When LiGaO2 (Pna21) is measured, the optical gap is 5.6 eV (at an unstated temperature, on a sample made by ion exchange). When LiGaO2 (I-42d) is calculated with HSE, the computed smallest direct gap is 5.077 eV.

We ran vdW-DF2 on Ba4PI4Br (C2/m) ((100) in-plane biaxial strain of -1.6%) and found that its computed smallest direct gap is 1.544 eV.

When ordered BaCaSi0.5Ge0.5S4 (Pm) is calculated with HSE, the computed smallest direct gap is 3.732 eV.

In experiments on SrO (Fm-3m), the smallest direct gap is 5.79 eV (at X, at an unstated temperature, by optical measurements, on a single crystal). When rock-salt SrO (Fm-3m) (+1% uniaxial strain along [110], other dimensions held) is calculated with DD-PBE0, the computed smallest direct gap is 5.664 eV.